First-principles data

1. Zr4CN3 (R-3m), hafnium on the zirconium site (next to 6 N), 25% Hf substitution: DFT-PBE electronic DOS in a window of about ±0.4 eV centered on the Fermi energy 0.299 states/eV per atom
2. Bi2Sb4Se3Te6, sheet: hybrid DFT (HSE06) electron affinity (EA) 4.4 eV
3. Ni3CuSn2 (P-6m2): SevenNet-0 (machine-learned potential) mean atomic volume 15 Å³/atom
4. BaAg2As2 (I4/mmm): DFT-PBEsol cell parameter a 4.487 Å, lattice constant c 11.25 Å, ρ_calc 7.374 g/cm3, average distance from each atom to its closest neighbor 2.821 Å, minimum nearest-neighbour distance 2.638 Å; vs lab value: a = 4.603, c = 10.867 Å (295 K, diffraction)
5. FeIrCo12 (R-3): SevenNet-l3i5 (machine-learned potential) bulk modulus B 140 GPa
6. WVS4 (P-6m2): DFT-PBEsol electronic DOS in a window of about ±0.4 eV centered on the Fermi energy 0.343 states/eV per atom, spin polarization near EF -13.45 %, highest spin magnetic moment among all atomic sites 0.501 μ_B
7. ZrTiGeSi3 (100) (C2), film thickness 4.3 Å: DFT-PBE electronic DOS in a window of about ±0.2 eV centered on the Fermi energy 0.524 states/eV per atom
8. Al: PW91 mean atomic volume 17 Å³/atom; vs lab value: volume = 16.60 Å³/atom (diffraction)
9. InGaO3 (R32): DFT (LDA) (remark: doubtful) hole effective mass (harmonic mean over directions) 2.088 mₑ
10. ZrGeTe4 (110) (Cmc21), film thickness 7.7 Å: DFT (r2SCAN) electron affinity (EA) 4.2 eV
11. ordered Sn0.25Si0.25Ge0.5 (P-4m2): r2SCAN+SOC calculated energy gap 0.2 eV
12. CuAlSi2O6 (C2/c), germanium on the aluminum site, sublattice concentration 1/4: SevenNet-0 (machine-learned potential) substitutional energy 4.7 eV
13. B1 CaS (110), film thickness 10.0 Å: DFT-PBE IP 4.1 eV
14. Hf2NbCN2 (Pmm2): DFT (r2SCAN) electronic DOS in a window of about ±0.4 eV centered on the Fermi energy 0.281 states/eV per atom
15. GeSi3 (P3m1), In substituting for Si (site 8 of 12), 1 in 48: DFT-PBE (remark: doubtful) net spin magnetic moment per cell 0.461 μ_B, highest spin magnetic moment among all atomic sites 0.095 μ_B
16. MnCu (R-3m): DFT-PBE (remark: not the ground state) cell parameter a 2.570 Å, lattice constant c 12.90 Å, ρ_calc 7.999 g/cm3, average distance from each atom to its closest neighbor 2.570 Å, minimum nearest-neighbour distance 2.570 Å